DFT results

| Crystal | Space group | Case | expt. | Functional | Remark | Average volume per atom [Å3/atom] |
|---|---|---|---|---|---|---|
| ScGa$_2$AlO$_6$ | R3, no. 146 | -1.5% (0001) biaxial strain | - | DFT-PBE | - | 10 |
| ZrGeSi$_2$O$_8$ | C2/m, no. 12 | at 6 GPa | - | DFT-r2SCAN | - | 9 |
| bcc Mo | - | - | volume 15.57 Å³/atom (diffraction) | DFT-PBE | - | 16 |
| Cu3Co3O8 | R-3m | - | - | DFT-PBEsol | - | 10 |
| Ru2CoNiSi8 | P2/m | at 6 GPa | - | DFT-PBE | - | 14 |
| LiBiO$_2$ | R$\bar{3}$m, no. 166 | - | LiBiO2 (Ibam): volume 14.51 Å³/atom (diffraction) | SevenNet-0 (machine-learned potential) | - | 14 |
| wurtzite SiGe | P63mc | +2.4% uniaxial strain along [11-20] | - | PET-OMAD-S (machine-learned potential) | - | 21 |
| CrBr$_2$ | C2/m, no. 12 | - | - | PBE+D3(BJ) | not the ground state | 26 |